crystal, symmetry, case, theory, remark, calculated bandgap energy [eV], expt.
Ba2CaTe3, P-3m1, -, HSE06 hybrid DFT, -, 2.23, -
Li10N3Br, P-6m2, "+2% biaxial strain in the (0001) plane, other dimensions held", HSE06 hybrid DFT, -, 2.44, -
stannite Cu2HgSiTe4, -, +2% equibiaxial strain in (110), r2SCAN meta-GGA, doubtful: the gap is so narrow that the bands may be crossed or inverted, 0.03, -
BaNiO3, P63mc, -1.5% uniaxial strain along [11-20], HISS, -, 3.63, -
MgO, Fm-3m, -0.8% uniaxial strain along [110], HSE06 hybrid DFT, -, 6.57, unstrained MgO (Fm-3m): band gap 7.8 eV
In5NP2As2, R3m, "-2.4% biaxial strain in the (0001) plane, other dimensions held", DFT-LDA, -, 0.00, -
Ba3SSe2, Immm, -, LDA+SOC, -, 1.69, -
ZnTe, P6_422, +2.4% equibiaxial strain in (11-20), GLLB-SC, -, 0.67, unstrained ZnTe (F-43m): band gap 2.39 eV (2 K)
NaC, Immm, -, MS1, -, 4.18, -
BaSrCdAs2, Cmc21, -1% biaxial strain in the (001) plane, r2SCAN meta-GGA, -, 0.96, -
Ba2PtAl2, R-3m, -, HSE12, -, 0.00, -
VSbO5, P4/nmm, -, GW (G0W0@HSE06), -, 4.30, -
wurtzite CdS, -, -, HSE06 hybrid DFT, -, 2.18, band gap 2.4 eV (bulk)
rock-salt ZrN, Fm-3m, +3% equibiaxial strain in (111), r2SCAN meta-GGA, -, 0.00, "unstrained ZrN (NaCl type, Fm-3m): band gap 0 eV (a metal, no gap)"
MgCd3S3Se, P3m1, -2.4% equibiaxial strain in (0001), HSE06 hybrid DFT, -, 1.92, -
CuAl2AsSe2, I-4m2, -, HSE06 hybrid DFT, -, 1.88, -
Zr2TiSiO8, Imm2, in the unit cell of Zr2TiGeO8, PBEsol0, -, 4.62, -
In2H2O2SeS, Pm, -, DFT-LDA, -, 0.79, -
Ti2ZnGa, I4/mmm, in the unit cell of Ti2ZnSn, HSE06 hybrid DFT, -, 0.00, -
Ni3Cu, P4/mmm, -, HSE06 hybrid DFT, -, 0.00, -
LaCoC2, Amm2, -, HSE06 hybrid DFT, -, 0.00, -
YGe3, Cmcm, uniaxial strain ε = -1% along [010], DFT (PBEsol), -, 0.00, -
CsK2TlCl4, P2/m, "+2.4% equibiaxial strain in (001), other strain components zero", HSE06 hybrid DFT, -, 5.11, -
CsRb5Au2Br4, C2/m, "-1.5% biaxial strain in the (001) plane, other dimensions held", DSH+SOC, -, 4.73, -